Calculated properties

CsNaMgSe2 (I-4m2) / HSE06 / average volume per atom 30.9 Å³/atom
L21 ScCu2In, ε_biax = +1% in the (001) plane / r2SCAN+D3(BJ)-ATM+SOC / average volume per atom 16.0 Å³/atom; vs experiment: unstrained ScCu2In (Fm-3m): volume 16.09 Å³/atom (diffraction)
Al2BPAs2 (P3m1, No. 156), at 12 gigapascals / SCAN+rVV10 / average volume per atom 17.0 Å³/atom
MgCO3 (P321, No. 150), ε_[0001] = +2%, uniaxial / PBEsol / average volume per atom 9.5 Å³/atom; vs experiment: unstrained MgCO3 (R-3c): volume 9.31 Å³/atom (diffraction)
wurtzite BP (P6_3mc, No. 186) / PBEsol / average volume per atom 11.5 Å³/atom; vs experiment: BP (F-43m): volume 11.77 Å³/atom (diffraction)
Nb4AsP3 (C2), +1.5% biaxial strain in the (001) plane / PBEsol / average volume per atom 16.3 Å³/atom
GaAl4As2Sb3 (I-4m2) / PBEsol / average volume per atom 26.6 Å³/atom
NiIr2 (P-3m1, No. 164) / optB88-vdW / average volume per atom 13.6 Å³/atom
Cs2Cd2SSe2 (C2/m, No. 12), ε_biax = -1% in the (100) plane / r2SCAN / average volume per atom 33.6 Å³/atom
SrIrGe2 (R-3m) / LDA / average volume per atom 20.3 Å³/atom
marcasite-type FeSe2 (Pnnm), at 4 GPa / LDA / average volume per atom 15.1 Å³/atom; vs experiment: FeSe2 (Pnnm) at ambient pressure: volume 16.52 Å³/atom (198 K, diffraction)
TiCr5Se6 (P-31m, No. 162) / PBEsol (remark: doubtful) / average volume per atom 17.1 Å³/atom
Sn2Ge3Se6 (C2, No. 5) / HSE06 / average volume per atom 26.4 Å³/atom
Sr3HfTi2Pt6 (Cmmm, No. 65) / r2SCAN / average volume per atom 20.3 Å³/atom
rutile VO2, ε_biax = -0.75% in the (110) plane / HSE06 / average volume per atom 9.6 Å³/atom; vs experiment: unstrained VO2 (P42/mnm): volume 9.77 Å³/atom (diffraction)
Ga3AlN3Sb (Cm) / r2SCAN+D4 / average volume per atom 14.4 Å³/atom
Sc2MoN4 (Fddd, No. 70) / r2SCAN+SOC / average volume per atom 12.8 Å³/atom
RbLiS (P4/nmm, No. 129) / SevenNet-0+D3(BJ) (machine-learned potential) / average volume per atom 22.7 Å³/atom; vs experiment: volume 23.67 Å³/atom (diffraction)
Cs2LiAlCl6 (Fm-3m, No. 225), at 1 gigapascals / rev-vdW-DF2 / average volume per atom 24.8 Å³/atom
InRuIrSn (Imm2, No. 44) / SevenNet-l3i5 (machine-learned potential) / average volume per atom 17.2 Å³/atom
TiPdPtGa (F-43m) / r2SCAN / average volume per atom 15.1 Å³/atom
HfTi2Ru (P4/mmm, No. 123) / r2SCAN+rVV10 / average volume per atom 16.8 Å³/atom
NaNiTiS4 (Cm, No. 8), at 2.5 gigapascals / r2SCAN / average volume per atom 18.5 Å³/atom
SnGe4O9 (C2, No. 5) / MACE-MPA-0 (machine-learned potential) / average volume per atom 13.3 Å³/atom